Calculated properties

[DFT (PBEsol)] A-lanthanum sesquioxide, +1% (11-20) biaxial strain: a = 3.924 Å, unit-cell parameter c = 6.096 Å, theoretical density = 6.721 g/cm³, mean nearest-neighbor separation = 2.418 Å, smallest first-neighbour distance of oxygen = 2.350 Å, largest O–ligand distance in the first coordination shell = 2.741 Å; vs measured: La2O3 (P-3m1 lanthanum oxide): a = 3.937, c = 6.132 Å (powder XRD); unstrained La2O3 (P-3m1): density = 6.51 g/cm³ (theoretical full density)
[hybrid DFT (HSE06)] Ba2AcLaO4I2 (Pm), Amm2 order with 76% unlike pairs: a = 6.209 Å, unit-cell edge length b = 6.123 Å, unit-cell parameter c = 7.816 Å, theoretical density = 5.834 g/cm³, mean nearest-neighbor separation = 2.677 Å
[r²SCAN+D3(BJ)] W3S2Se2Te2 (P3m1): a = 3.322 Å, unit-cell parameter c = 20.48 Å, theoretical density = 8.730 g/cm³, mean nearest-neighbor separation = 2.557 Å, smallest first-neighbour distance of tungsten = 2.442 Å, largest W–ligand distance in the first coordination shell = 2.692 Å
[HSE06+D3] C₁₆H₁₂S₂ (P2₁, monoclinic): a = 9.020 Å, unit-cell edge length b = 6.050 Å, unit-cell parameter c = 11.68 Å, theoretical density = 1.401 g/cm³, mean nearest-neighbor separation = 1.199 Å, conventional unit-cell parameter β = 93.48 deg